First-principles data

[SCAN+rVV10] Sc2 Se2 Te1 [#71], -1% biaxial strain in the (001) plane: computed smallest direct gap = 1.474 eV
[sX-LDA] beta-HgS [F-43m], -1.2% uniaxial strain along [111]: computed smallest direct gap = 0.194 eV, energy relative to the unstrained cell = 0.910 meV/atom, uniaxial stress, positive in tension = -0.883 GPa [experiment: HgS (F-43m): optical gap = 0.54 eV (film, absorption edge from transmission and reflection)]